First-principles data

formula, space group, system, method, V/N [A^3/atom], expt.
intermetallic BaCu3Ga4, P4/mmm, -, RPBE, 20, -
manganese gold nickel antimonide Mn2AuNiSb2, P-62m, -, PBEsol, 18, -
scandium aluminum nitride ScAlN2, P4/mmm, -, LDA, 10, -
intermetallic AgZn, P4/mmm, relaxed from P4/mmm, revPBE+D3(BJ), 15, AgZn (Pm-3m): volume = 15.72 Å³/atom (diffraction)
ScY2Al2N5, C2/m, -, PBE, 12, -
SbB5N6, R32, -, GFN1-xTB (tight binding), 10, -
lithium copper bismuth sulfide LiCuBi2S6, R3, -1.2% (0001) biaxial strain, MACE-MPA-0 (machine-learned potential), 21, -
InTe, Fm-3m, at 4 GPa, PET-OMat-S (machine-learned potential), 29, InTe (Fm-3m) at ambient pressure: volume = 29.22 Å³/atom (diffraction)
Fe5B2Ge, I4/mcm, -, PBE, 10, -
SiO2, Fd-3m, -, PET-OMAD-S+D3(BJ) (machine-learned potential), 17, volume = 15.04 Å³/atom (diffraction)
scandium indium nitride Sc5InN6, C2/m, -, PBE, 12, -
Ta3Al5, Pmmm, +2.4% biaxial strain in the (010) plane, r2SCAN, 16, -